Simulation summary

We ran PBE0@PBE on Rb2TeI6 in Fm-3m and found that its calculated smallest direct gap is 2.868 eV.
We ran PBE on Ni in #225 and found that its volume is 10.9 Å³/atom. In experiments on it, the volume is 10.94 Å³/atom (diffraction).